[PET-OMAD-S (machine-learned potential)] InCuHfSe3 (space group Cmcm): V/N = 22.0 Å³/atom
[r2SCAN meta-GGA] Ru2Pt (space group R32): lattice parameter along the a axis = 4.731 Å, unit-cell parameter c = 13.07 Å, theoretical density = 15.62 g/cc, mean NN distance = 2.686 Å
[DFT (PBEsol)] Ba2Cd2Au4LiZn (space group C222) (remark: without LO-TO splitting): top zone-centre optical mode = 255 cm-1
[DFT (PBEsol)] TaNb2Al9 (space group Fmmm) (remark: without LO-TO splitting): top zone-centre optical mode = 381 cm-1
[OFR2] TaNbV4 (space group F-43m): V/N = 14.8 Å³/atom
[HSE06 hybrid DFT] PbGe5 (space group Cm): DOS within ~0.4 eV of E_F = 0.073 states/eV per atom
[r2SCAN meta-GGA] In2Ga4PSb5 (space group P3m1), on the lattice of In2Ga4PAs5 (remark: without LO-TO splitting): top zone-centre optical mode = 416 cm-1
[DFT (PBEsol)] Tl3H2F (space group Immm), under 1.5 GPa pressure: DOS within ~0.2 eV of E_F = 0.301 states/eV per atom
[HISS] YLuNi2Sb2 (space group P-4m2): calculated electronic band gap = 0.40 eV
[SevenNet-l3i5 (machine-learned potential)] KDyTe2 (space group R-3m): lowest zone-center optical phonon frequency (negative if imaginary) = 72.36 cm-1
[DFT (PBEsol)] Mo2AuC (space group R3m): θ_D from the mean sound velocity = 358.7 K
[r2SCAN meta-GGA] CsCl-type PdCu: lattice parameter along the a axis = 2.980 Å, theoretical density = 10.66 g/cc, mean NN distance = 2.581 Å, shortest Cu nearest-neighbour distance = 2.581 Å, distance from copper to the furthest atom in its first coordination sphere = 2.581 Å [experimental value: a = 2.988 Å]
[r2SCAN meta-GGA] Na3AgBr3I (space group Cm): V/N = 35.6 Å³/atom
[BEEF-vdW] TiAl3 (space group Pmmm) (remark: doubtful): mean Fermi velocity ⟨v_F⟩ = 3.770 10⁵ m/s
[DFT-LDA] CrC2 (space group P6/mmm) (remark: not the ground state): DOS within ~0.2 eV of E_F = 0.605 states/eV per atom, mean Fermi velocity ⟨v_F⟩ = 4.040 10⁵ m/s, maximum site-projected spin moment = 0.000 Bohr magnetons
[DFT (PBEsol)] cubic KTaO3, -1.5% (110) biaxial strain: strain energy = 7.861 meV atom⁻¹, mean in-plane stress σ_∥ (positive = tensile) = -6.494 GPa
[DFT (PBEsol)] Zr4Te3Se (space group C2): bulk modulus B = 112 GPa
[HSE06 hybrid DFT] NbAg5 (space group P4/mmm): lowest zone-center optical phonon frequency (negative if imaginary) = 49.63 cm-1
[MACE-MPA-0 (machine-learned potential)] NaKTl2Br4 (space group Cmmm): V/N = 36.3 Å³/atom
[r2SCAN meta-GGA] pyrite-type ZnO2, +1% (001) biaxial strain: lowest zone-center optical phonon frequency (negative if imaginary) = 128.9 cm-1
[PET-OMAD-S (machine-learned potential)] MgZn2Hg3S5Se (space group Cm): transverse acoustic velocity v_T in polycrystalline form = 1.789 km/s, θ_D from the mean sound velocity = 210.3 K
[DFT (PBEsol)] RbBiCl3F (space group Cm): θ_D from the mean sound velocity = 168.9 K
[PBE0] Ca2SiGeO6 (space group Pmc21): calculated lowest direct band-gap energy E_dir = 6.640 eV
[AK13] In2Ga2P3Sb (space group Cmm2) (remark: doubtful): mean electronic dielectric constant ε_∞ = 9.648, static refractive index n(0) averaged over directions = 3.106
[DFT (PBEsol)] TaNb5In2 (space group I4/mmm): stiffness matrix element C33 = 199.4 GPa, stiffness matrix element C44 = 77.26 GPa, Poisson's ratio from the Hill-averaged bulk and shear moduli = 0.317, v_L (polycrystal) = 4.982 km/s, transverse acoustic velocity v_T in polycrystalline form = 2.579 km/s, θ_D from the mean sound velocity = 325.8 K
[WC] ScAl3N4 (space group Amm2): calculated electronic band gap = 2.80 eV
[GW (G0W0@r2SCAN)] Si2AsN3 (space group P21): calculated electronic band gap = 2.95 eV
[DFT (PBEsol)] Zn3SnO (space group Pm-3m): DOS within ~0.2 eV of E_F = 0.389 states/eV per atom
[HSE06 hybrid DFT] Pb5SeTe4 (space group C2/m), +2% (010) biaxial strain: lattice parameter along the a axis = 15.41 Å, b lattice parameter = 4.500 Å, unit-cell parameter c = 11.39 Å, theoretical density = 7.851 g/cc, mean NN distance = 3.211 Å, shortest Se nearest-neighbour distance = 3.136 Å
[PET-OMat-S (machine-learned potential)] TaIrGe (space group F-43m): v_L (polycrystal) = 4.510 km/s, transverse acoustic velocity v_T in polycrystalline form = 2.001 km/s, θ_D from the mean sound velocity = 255.5 K
[DFT-LDA] InB4NAs4 (space group R3m): E_form = -0.11 eV per atom
[HSE06 hybrid DFT] TaVC2 (space group Pmmn) (remark: doubtful: it includes the strain energy of another functional's geometry): E_form = -0.61 eV per atom